Simulation summary

NiZrF6 (space group Fm-3m), -1.5% biaxial strain in the (001) plane by GGA-PBEsol => lowest zone-center optical phonon frequency (negative if imaginary) -75.90 1/cm
Mg2CdHg4Se7 (space group R3m) by r²SCAN+SOC (remark: doubtful: it includes the strain energy of another functional's geometry) => ΔHf -0.7 eV/atom
Pb6HgSe3Te4 (space group R3m) by r²SCAN+SOC (remark: doubtful: it includes the strain energy of another functional's geometry) => ΔHf -0.3 eV/atom
Ca3AlO (space group Pm-3m), -0.5% uniaxial strain along [110] by SOGGA (remark: doubtful: the k-mesh, or the interpolation on it, may be too coarse) => average volume per atom 22 Å^3/atom
Sn5PbSiO8 (space group Imm2) by r²SCAN (remark: doubtful: the cell and its end members may not have kept one structure) => excess enthalpy over a mechanical mixture of F-43m Sn6SiO8 and F-43m Pb6SiO8 -10.07 meV atom⁻¹
YScN2 (space group C2/m) by SevenNet-0 (machine-learned potential) => lowest zone-center optical phonon frequency (negative if imaginary) 127.8 1/cm
GaAs (space group P6_3/mmc) by DFT-LDA (remark: doubtful) => average Fermi velocity 8.914 10⁵ m/s
IrPdCuAl (space group F-43m) by GGA-PBEsol => Debye characteristic temperature from elastic data 360.0 K
MnAsS4 (space group C2/m) by MS-PBEl => DOS near EF (about ±0.2 eV) 0.154 states/eV per atom, spin polarization near EF -9.52 %, maximum local spin moment 2.682 μ_B
ScTi3Sb2P2 (space group P3m1) by GGA-PBEsol => average volume per atom 18 Å^3/atom
Ca4Mg (space group I4/m) by HSE => average volume per atom 39 Å^3/atom
Sr2MnO2Cl2 (space group I4/mmm), -1.6% uniaxial strain along [001] by GGA-PBEsol (remark: without LO-TO splitting) => maximum zone-center phonon frequency (no LO-TO splitting) 505 1/cm
BaSnF6 (space group Fm-3m) by r²SCAN => lattice parameter a 9.119 Å, ρ_calc 3.242 g/cm³, avg. NN distance rNN 2.049 Å
Sr3Ti2GeO9 (space group P-3m1) by HISS => theoretical Eg (direct) 4.910 eV
Nb6W (space group C2/m) by MACE-MPA-0 (machine-learned potential) (remark: without LO-TO splitting) => maximum zone-center phonon frequency (no LO-TO splitting) 220 1/cm
Ca2ZnNi2 (space group Immm), +1.6% biaxial strain in the (100) plane by SevenNet-l3i5 (machine-learned potential) => lowest zone-center optical phonon frequency (negative if imaginary) 89.85 1/cm
hcp Ir by GGA-PBEsol (remark: doubtful) => average Fermi velocity 5.381 10⁵ m/s
Cu2Ag3 (space group C2/m) by r²SCAN+D3(BJ)+SOC (remark: doubtful: it includes the strain energy of another functional's geometry) => ΔHf 0.1 eV/atom
WPt (space group Amm2) by r²SCAN => average volume per atom 15 Å^3/atom
ordered In0.2Al0.8As0.6Sb0.4 (space group Imm2) by WC => hole conductivity effective mass (directional harmonic mean) 0.170 m_e
ordered In0.375Ga0.625Se0.625S0.375 (space group P3m1) by HSE06+D3(BJ) => theoretical bandgap energy 1.6 eV
CdBi2PbO6 (space group R3) by DFT-LDA => average volume per atom 15 Å^3/atom
SbOF (space group R-3m) by r²SCAN => average volume per atom 16 Å^3/atom [measured: SbOF (Pnma): volume 16.62 Å³/atom (diffraction)]
Cd6TiO8 (space group Fm-3m) by GGA-PBEsol (remark: doubtful: the gap is so narrow that the bands may be inverted) => effective mass of electrons 0.19 m_e